Calculated properties

- C12H10Cl2ZnN2O4 [P-1]: HSE06+D3(BJ) effective mass of electrons 2.33 m_e
- Sb3Se4 [R-3m], -3.6% uniaxial strain along [11-20]: TASK D(E) averaged from about 0.2 eV below to about 0.2 eV above EF 0.215 states/eV per atom
- TiRuO3 [R3c]: PET-OMat-S (machine-learned potential) frequency of the lowest Γ-point optical mode (negative values denote imaginary frequencies) 108.4 cm-1
- LiOsF6 [R-3]: DFT-HSE06 E_form -2.21 eV/atom
- CH3Br [P21/c]: HSE06+D3(BJ) (remark: doubtful: it includes the strain energy of another functional's geometry) E_form -0.26 eV/atom
- KLiNb2O6 [Amm2]: DFT-HSE06 density 4.320 g/cm^3, mean nearest-neighbour distance 1.959 Å, length of lattice vector a 7.797 Å, lattice parameter b 5.605 Å, lattice parameter c 5.768 Å, average distance from the Li site to its 12 nearest neighbors 2.776 Å
- RbBaCl3 [R-3]: DFT-PBEsol (remark: doubtful: two programs disagree under PBEsol) mh* (harmonic average over directions) 5.010 m_e
- Ga3N2As [R3], at 3 GPa: DFT-r2SCAN average volume per atom 14.4 Å³/atom
- 2H-NbS2, started as trigonal prismatic (2H): optPBE-vdW calculated VBM–CBM gap 0.00 eV [expt.: band gap 0 eV (a metal, no gap)]
- TiV5Mo2 [I4/mmm]: r2SCAN-L D(E) averaged from about 0.2 eV below to about 0.2 eV above EF 1.590 states/eV per atom
- AlNb3 [Immm], on the lattice of AlW3: LAK D(E) averaged from about 0.2 eV below to about 0.2 eV above EF 0.913 states/eV per atom, mean Fermi speed 3.662 10⁵ m/s
- Sr3SnTe4 [Pmm2], +1% uniaxial strain along [001]: DFT-HSE06 length of lattice vector a 4.643 Å, lattice parameter b 13.29 Å, lattice parameter c 4.771 Å, density 5.031 g/cm^3, mean nearest-neighbour distance 3.241 Å, shortest center-to-vertex distance in the Sn coordination polyhedron 3.063 Å
- Zn3Pb5Se4Te4 [Cm]: DFT-PBEsol lowest photon energy hν with α ≥ 10 μm⁻¹ 1.580 eV, reflectance at 589 nm 43.64 %, refractive index at a wavelength of 589 nm 4.192, k at 589 nm 1.672, refractive index at a wavelength of 193 nm 1.193, k at 193 nm 1.840
- Hg3HfSe2Br6 [P21/c], +2.25% shear strain between [100] and [010]: AM05 (remark: doubtful) mh* (harmonic average over directions) 2.370 m_e
- CO2 [Pbcn], at 0.5 GPa: HSE06+D3 average volume per atom 14.6 Å³/atom [expt.: CO2 (Pa-3) at ambient pressure: volume 14.82 Å³/atom (150 K, diffraction)]
- SnAt2 [P63mc]: GAM (remark: doubtful: it includes the strain energy of another functional's geometry) E_form -0.64 eV/atom